monoclinic Sn2Pb2SeSTe2 in Pm, -0.5% isotropic strain within the (001) plane
functional: PBE
computed smallest direct gap: 0.269 eV

orthorhombic Al2YLaO6 in Imm2
functional: r2SCAN
computed smallest direct gap: 4.672 eV

trigonal ordered In0.5Ga0.5N in P3m1, -3% isotropic strain within the (11-20) plane
functional: optB88-vdW
computed smallest direct gap: 0.196 eV
experimental value: In0.5Ga0.5N (alloy, wurtzite, P63mc): band gap 1.75 eV (film, 295 K, optical absorption)

orthorhombic TaAsO5 in Pnma, +3.6% [100]/[001] shear strain
functional: PW91
computed smallest direct gap: 2.900 eV

orthorhombic GeSi2O6 in C222, -0.8% strain applied along the [001] axis
functional: HSE06@PBE
computed smallest direct gap: 6.424 eV

tetragonal GeO2, +2% [100] uniaxial strain, lateral dimensions fixed
functional: PBEsol+D3(BJ)
computed smallest direct gap: 1.387 eV
experimental value: unstrained GeO2 (rutile, P42/mnm): band gap 4.68 eV

trigonal S in P3121
functional: optB86b-vdW
computed smallest direct gap: 2.516 eV

Pb2HfTiO6 in P4mm
functional: GW (G0W0 from PBE)
computed smallest direct gap: 3.260 eV